Formula & Symmetry & Case & experiment & Functional & Result \\
\hline
W$_2$VCrN$_4$ & Pmm2, #25 & uniaxial strain ∥ [100]: +1% & - & MACE-MPA-0 (machine-learned potential) & volume 9.4 A^3/atom \\
Cs$_2$SnI$_6$ double perovskite & - & - & - & revPBE & G$_{VRH}$ 1.92 GPa; modulus of elasticity (Hill average) 4.94 GPa; elastic modulus C$_{11}$ 5.90 GPa; elastic modulus C$_{12}$ 2.77 GPa; elastic modulus C$_{44}$ 2.20 GPa \\
Li8PbO6 & R-3 & - & - & PBE & frequency of the lowest Γ-point optical mode (negative values denote imaginary frequencies) 168.6 cm-1 \\
rock-salt SiC & Fm-3m & - & SiC (F-43m): formation enthalpy -73.1 kJ/mol (give or take 0.033, at 298 K) & WC & ΔE$_f$ 0.43 eV/atom \\